{"formula": "chalcopyrite AgGaSe2", "sg": "I-42d", "observed": "band gap 1.8 eV (powder, optical band gap)", "xc": "HISS", "calculated largest gap near EF [eV]": 1.925, "calculated gap between the highest occupied and lowest unoccupied levels [eV]": 1.925}
{"formula": "copper zinc tin sulfide (Cu₂ZnSnS₄)", "sg": "I4̄", "case": "Ge_Zn defect, 1/4 substitution", "xc": "GW (G0W0@r2SCAN)", "remark": "doubtful: the step to a band edge, which was taken from another method's bands, may not hold here", "calculated largest gap near EF [eV]": 0.489, "calculated gap between the highest occupied and lowest unoccupied levels [eV]": 0.489}
{"formula": "Mg₄STe₃", "sg": "Pmn2₁", "xc": "PBEsol", "calculated largest gap near EF [eV]": 2.366, "calculated gap between the highest occupied and lowest unoccupied levels [eV]": 2.366}
{"formula": "Cd₂Si₂P₃As", "sg": "C2", "case": "Sn_Si defect, with 8.33% tin", "xc": "HSE06", "calculated largest gap near EF [eV]": 1.931, "calculated gap between the highest occupied and lowest unoccupied levels [eV]": 1.931}